First-principles data

compound & symmetry & case & functional & result & measured \\
\hline
vacancy-ordered double perovskite cesium tellurium bromide & - & - & r2SCAN meta-GGA & cohesive energy 2.54 eV atom⁻¹ & - \\
beta-palladium hydride & - & - & optB86b-vdW & bulk elastic modulus 187 GPa & bulk modulus 159 GPa (X-ray diffraction to 100 GPa) \\
NaCl-type rubidium hydride & - & - & vdW-DF-cx & mean atomic volume 27 Å³ per atom & volume 27.35 Å³/atom (298 K, diffraction) \\
orthorhombic AgIO$_{3}$ (silver iodate) & Pca2$_{1}$ & on the r2SCAN+rVV10 structure & HSE06 hybrid DFT & computed lowest direct bandgap 3.90 eV & band gap 3.4 eV (approximate value) \\
PbAlO(BO3) & Pnma & - & r2SCAN, at 300 K with vibrations & mean atomic volume 12 Å³ per atom & volume 11.33 Å³/atom (diffraction) \\
tetragonal MnSn$_{2}$ (manganese distannide) & I4/mcm & - & r2SCAN0 & net spin moment 1.2 μ_B/atom & - \\
alpha-SnSe & Pnma & - & vdW-DF3-opt2 & C$_{33}$ 40.0 GPa; C$_{44}$ 38.2 GPa; C$_{66}$ 14.8 GPa & - \\
monoclinic Cs$_{3}$Nb$_{2}$AsSe$_{11}$ & Cc & - & PBE0 & mean atomic volume 34 Å³ per atom & volume 31.08 Å³/atom (diffraction) \\